GGA-PBEsol run on NaCl-type lanthanum phosphide finished: atomic volume = 27 A^3/atom [experiment: volume 27.18 Å³/atom (diffraction)]
GGA-PBEsol run on CuAu-I Ga0.5Al0.5As, +1.2% biaxial strain in the (110) plane finished: atomic volume = 23 A^3/atom
GGA-PBEsol run on ZnIn2 [Fm-3m] finished: atomic volume = 23 A^3/atom
PET-OMat-S (machine-learned potential) run on cubic perovskite cesium cadmium chloride, at 1 GPa finished: atomic volume = 29 A^3/atom [experiment: CsCdCl3 (Pm-3m) at ambient pressure: volume 28.12 Å³/atom (diffraction)]
r²SCAN run on palladium [Fm-3m], +1.2% uniaxial strain along [001] finished: atomic volume = 15 A^3/atom [experiment: unstrained Pd (Fm-3m): volume 14.71 Å³/atom (diffraction)]
GGA-PBE run on HfIr3 [Pm-3m] finished: atomic volume = 16 A^3/atom [experiment: volume 15.23 Å³/atom (diffraction)]
DFT-LDA run on HfNb3C4 [Pm-3m] finished: atomic volume = 11 A^3/atom
EAM (force field) run on B2 nickel monoaluminide [Pm-3m] finished: atomic volume = 13 A^3/atom [experiment: volume 11.96 Å³/atom (diffraction)]